When orthorhombic SrCuSn$_{2}$ in Cmcm, no. 63 is calculated with r2SCAN meta-GGA (remark: without LO-TO splitting), the top optical phonon is 203 cm⁻¹.
We ran r2SCAN meta-GGA on rhombohedral CaSbO$_{3}$ in R3, no. 146 (remark: has imaginary modes; without LO-TO splitting) and found that its top optical phonon is 696 cm⁻¹.
When monoclinic ordered Hf$_{0.5}$Zr$_{0.5}$O$_{2}$ in P2$_{1}$, no. 4 is calculated with r2SCAN meta-GGA (remark: without LO-TO splitting), the top optical phonon is 733 cm⁻¹.
When Mn3FeO8 in P63mc is calculated with r2SCAN+U (remark: without LO-TO splitting), the top optical phonon is 712 cm⁻¹.
When Ca$_{3}$Zn$_{3}$Te$_{2}$O$_{12}$ garnet is calculated with r2SCAN meta-GGA (remark: without LO-TO splitting), the top optical phonon is 757 cm⁻¹.
We ran r2SCAN meta-GGA on tetragonal Mg$_{2}$Rh$_{5}$GaB$_{2}$ in P4/mbm, no. 127 (remark: without LO-TO splitting) and found that its top optical phonon is 542 cm⁻¹.
We ran r2SCAN+U on orthorhombic Co$_{2}$(SeO$_{3}$)F$_{2}$ in Pnma, no. 62 (remark: without LO-TO splitting) and found that its top optical phonon is 831 cm⁻¹.
We ran r2SCAN+rVV10 on gamma-In$_{2}$Se$_{3}$ (remark: without LO-TO splitting) and found that its top optical phonon is 229 cm⁻¹. Experiment gives In2Se3 (3-layer polytype, R3m) a highest zone-centre phonon of 250 cm⁻¹ (295 K, micro-Raman).